Computed values

Mo1 Nb2 Si2 (P4/mbm) by isotropic Eliashberg theory in r²SCAN => superconducting temperature by isotropic Eliashberg theory 2.3 K
Be4 Re1 Si1 (F-43m) by isotropic Eliashberg theory in PBEsol => superconducting temperature by isotropic Eliashberg theory 6.4 K
B1 scandium monosulphide by isotropic Eliashberg theory in PBEsol => superconducting temperature by isotropic Eliashberg theory 6.0 K; vs experiment: superconducting temperature 4.8 K (by specific heat, on a polycrystal)
YbCuSb2 (P4/nmm) by isotropic Eliashberg theory in PBEsol => superconducting temperature by isotropic Eliashberg theory 0.0 K
Be2 Pd1 Ru1 (Fm-3m) by isotropic Eliashberg theory in PBEsol => superconducting temperature by isotropic Eliashberg theory 0.2 K
Ge1 Rh1 Sr2 (P4/nmm) by isotropic Eliashberg theory in PBEsol => superconducting temperature by isotropic Eliashberg theory 0.0 K
Cd1 Mg2 (Cmcm) by isotropic Eliashberg theory in PBEsol => superconducting temperature by isotropic Eliashberg theory 0.0 K
H6 Na1 Pt2 Sr1 (P4/mmm) by isotropic Eliashberg theory in PBEsol => superconducting temperature by isotropic Eliashberg theory 0.9 K
Al1 Ge1 Na1 (P4/nmm) by isotropic Eliashberg theory in PBEsol => superconducting temperature by isotropic Eliashberg theory 0.2 K
ThPo (Pm-3m) by isotropic Eliashberg theory in PBEsol => superconducting temperature by isotropic Eliashberg theory 0.0 K
Ba1 Mo2 P2 (Immm) by isotropic Eliashberg theory in PBEsol => superconducting temperature by isotropic Eliashberg theory 0.0 K
Ga1 N1 Y3 (Pm-3m) by isotropic Eliashberg theory in PBEsol => superconducting temperature by isotropic Eliashberg theory 0.0 K